Simulation summary

At the revTPSS level, Rb3Nb2AsSe11 (space group Cc, No. 9) shows a formation energy of -0.79 eV/atom.

In the lab, FeGe (P213) shows a band gap of 0 eV (a metal, no gap). At the PBE0 level, B20 FeGe (space group P213) shows a calculated band gap Eg of 0.00 eV.

As measured, EuTe (Fm-3m) has a C44 of 16.3 GPa (77.6 K). At the BEEF-vdW level, rock-salt EuTe (space group Fm-3m) shows an elastic stiffness coefficient c33 of 76.6 GPa, an elastic stiffness coefficient c44 of 15.3 GPa and an elastic stiffness coefficient c66 of 15.3 GPa.

Measurements on Ca3WO6 (P21/c) find a = 5.54, b = 5.79 Å (powder XRD, on the paper's own axes). According to BLYP, Ca3WO6 (space group P21/c, No. 14) has an a of 5.622 Å, a b of 5.895 Å, a cell parameter along the c axis of 9.889 Å and an interaxial angle β of 124.44 deg.